DFT results

[GGA-PBEsol] Cs3KCl4 [Pm-3m]: mean atomic volume = 39.1 Å3/atom
[PET-OMAD-S (machine-learned potential)] ordered Zr0.75Ti0.25O2 [C222]: v_t (polycrystal) = 2.797 km/s, Debye temperature Θ_D from the average sound velocity = 396.8 K
[GGA-PBEsol] Pt [Fm-3m]: near-Fermi-level density of states (DOS, window half-width ≈ 0.2 eV) = 1.784 states/eV per atom, mean carrier speed at the Fermi energy = 4.312 10⁵ m/s, free-carrier plasma energy averaged over all directions = 8.882 eV, mean ρ_0 × λ over crystal directions = 3.446 10⁻¹⁶ Ω m²; vs experiment: plasma energy = 5.1 eV
[GGA-PBEsol] BeCdSSe [P3m1]: mean atomic volume = 20.5 Å3/atom
[PBE+D3] Na2HgO2 [I4/mmm]: mean atomic volume = 16.0 Å3/atom; vs experiment: volume = 15.58 Å³/atom (diffraction)
[GGA-PBEsol] cubic double perovskite Ba2ZnWO6, under 8 GPa pressure: lattice parameter a = 7.957 Å, mass per unit volume = 8.171 g/cm3, mean nearest-neighbour distance = 2.110 Å, minimum distance from W to its nearest neighbors = 1.915 Å, distance from tungsten to the furthest atom in its first coordination sphere = 1.915 Å, volume change = -4.812 %; vs experiment: Ba2ZnWO6 (Fm-3m) at ambient pressure: a = 8.116 Å
[GFN1-xTB (tight binding)] α-Ti [P63/mmc], -0.8% biaxial strain in the (0001) plane: strain-induced change in total energy = 1.932 meV atom⁻¹, mean in-plane stress σ_∥ (positive = tensile) = -2.235 GPa
[PET-MAD-S 1.6 (machine-learned potential)] wurtzite GaN, -0.75% isotropic strain within the (0001) plane: mean atomic volume = 11.2 Å3/atom; vs experiment: unstrained GaN (P63mc): volume = 11.52 Å³/atom (diffraction)